compound; space group; system; method; remark; result; measured
Ru2Co2CuAl3; P2/m, no. 10; (001) in-plane biaxial strain of +1.5%; PBE; -; mean atomic volume 13 Å³ per atom; -
TiTaCo6; P4/mmm, no. 123; (100) in-plane biaxial strain of +1.5%; PBE; -; "lattice parameter c 7.359 angstrom; crystallographic density Dx 9.994 g cm⁻³; average nearest-neighbor distance 2.548 angstrom; minimum distance from Ti to its nearest neighbors 2.541 angstrom; distance from Ti to its farthest first-shell neighbor 2.584 angstrom; relative change in the (100) interplanar spacing -1.765 %"; -
WTiS2Te2; P-6m2, no. 187; -; rev-vdW-DF2; -; DOS within ~0.2 eV of EF 0.649 states/eV per atom; -
TiMoCo4; Pmma, no. 51; -; PBEsol; -; "crystallographic density Dx 9.010 g cm⁻³; average nearest-neighbor distance 2.422 angstrom; unit cell dimension a 4.624 angstrom; b lattice parameter 4.628 angstrom; lattice parameter c 6.537 angstrom; Mo-site bond length averaged over the 16 nearest neighbours 2.733 angstrom"; -
ordered Mg0.8Zn0.2O; I4/m, no. 87; (001) in-plane biaxial strain of -2%; rigid-ion Morse (force field); -; "E_strained − E_unstrained 8.555 meV atom⁻¹; average in-plane stress (tensile positive) -7.643 GPa"; -
ordered AlTe0.5Se0.5; R3m, no. 160; -; PBE+D3(BJ); -; calculated direct band gap 1.302 eV; -
ordered Sc0.5In0.5N; P4/mmm, no. 123; -1% uniaxial deformation along [100]; PBEsol; -; "lattice parameter c 4.624 angstrom; crystallographic density Dx 6.564 g cm⁻³; average nearest-neighbor distance 2.267 angstrom; minimum distance from N to its nearest neighbors 2.267 angstrom; distance from N to its farthest first-shell neighbor 2.312 angstrom; average strain perpendicular to the loading direction 0.236 %"; -
SnGeSiN4; Pm, no. 6; -; PET-OMAD-S+D3(BJ) (machine-learned potential); without LO-TO splitting; top zone-centre optical mode 976 cm^-1; -
Fe; I4/mmm, no. 139; -; PW91; -; magnetic moment per atom 0.0 μB per atom; Fe (bct, I4/mmm): saturation moment per atom 2.2 μB (40 K, 0.8 nm film on MgO(001), Au capped, polarised neutron reflection)
Sn4S2SeTe; Pm, no. 6; -; rev-vdW-DF2; -; mean radius of the first coordination shell around the tin site 2.727 angstrom; -
NaCl-type CsI; -; (001) in-plane biaxial strain of -1.5%; GW (G0W0 from PBE); -; calculated band gap 6.0 eV; unstrained CsI (Pm-3m): band gap 6.2 eV
ordered Sc0.75Al0.25N; Pmmm, no. 47; -; PBEsol; -; Debye temperature derived from elastic moduli 927.0 K; -
GeSi2; C2/m, no. 12; +1.2% uniaxial deformation along [100]; Tersoff (force field); -; "E_strained − E_unstrained 1.483 meV atom⁻¹; uniaxial stress (tension positive) 1.908 GPa"; -
HfZrO3Se; Pmm2, no. 25; -; MACE-MPA-0+D3(BJ) (machine-learned potential); -; mean atomic volume 16 Å³ per atom; -
hexagonal close-packed Y; -; -; PBE; -; lowest optical-branch frequency at the BZ center (negative for an imaginary mode) 88.07 cm^-1; -
zinc-blende InN; -; -; PBEsol; without LO-TO splitting; top zone-centre optical mode 456 cm^-1; InN (F-43m): highest zone-centre phonon 457 cm⁻¹ (film, Raman scattering)
rock-salt TaC; Fm-3m; -1% uniaxial strain along [111]; PBE; -; mean atomic volume 11 Å³ per atom; unstrained TaC (Fm-3m): volume 11.04 Å³/atom (diffraction)
Mg2Cu5; I4/mmm; +3% biaxial strain in the (001) plane, other dimensions held; PBE; -; calculated band gap 0.0 eV; -
CaSeO4; Cmcm, no. 63; lattice parameters set to CaSO4 values; HSE06@PBE; -; calculated direct band gap 6.611 eV; -
ZrMoSiGe; Pmmm, no. 47; under an applied pressure of 6 GPa; r2SCAN; -; "DOS within ~0.2 eV of EF 0.500 states/eV per atom; average vF 5.938 10⁵ m/s"; -
VGa3; Pm-3n, no. 223; -; PBEsol; "not the ground state; doubtful"; "DOS within ~0.2 eV of EF 1.038 states/eV per atom; DOS spin polarization near EF 33.40 %; largest single-site spin moment (m_max) 1.830 μB"; -
wurtzite SiGe; P63mc; +2.4% biaxial strain in the (11-20) plane; Tersoff (force field); -; mean atomic volume 22 Å³ per atom; -
Eu2CrMnSb4; Imm2, no. 44; lattice parameters set to Eu2CrMnBi4 values; PBE; doubtful; magnetic moment per atom 0.6 μB per atom; -
Fe2RhPt3Ni2; Cmmm, no. 65; -; PBEsol; -; "DOS within ~0.2 eV of EF 0.816 states/eV per atom; DOS spin polarization near EF -29.32 %; largest single-site spin moment (m_max) 3.072 μB"; -
EuGa4; I4/mmm, no. 139; +4.5% (001) biaxial strain, out-of-plane dimension fixed; LDA (VWN); -; magnetic moment per atom 1.4 μB per atom; unstrained EuGa4 (I4/mmm): saturation moment per atom 1.38 μB (single crystal, in a saturating field, saturation magnetization)
SrPbGeO4; P212121, no. 19; (010) in-plane biaxial strain of +1.5%; PBE; -; mean atomic volume 17 Å³ per atom; -
MgO; R-3m, no. 166; -; MACE-MPA-0 (machine-learned potential); -; mean atomic volume 10 Å³ per atom; MgO (Fm-3m): volume 9.35 Å³/atom (300 K, diffraction)
Fe3TeO6; R3, no. 146; -; PET-OMat-S (machine-learned potential); without LO-TO splitting; top zone-centre optical mode 609 cm^-1; -
MnBi2O4; P4/ncc, no. 130; -; r2SCAN; -; magnetic moment per atom 0.0 μB per atom; -
pyrite-type PdAs2; -; -; PET-OMAD-S (machine-learned potential); -; bulk modulus K 119 GPa; -
PbBi2S2Te2; R-3m; -; r²SCAN+rVV10+SOC; -; calculated direct band gap 0.179 eV; -
Ga4TeSe3; P3m1; +1% uniaxial strain along [0001], other dimensions held; PBEsol; -; orientationally averaged effective hole mass (harmonic average) 0.147 m₀; -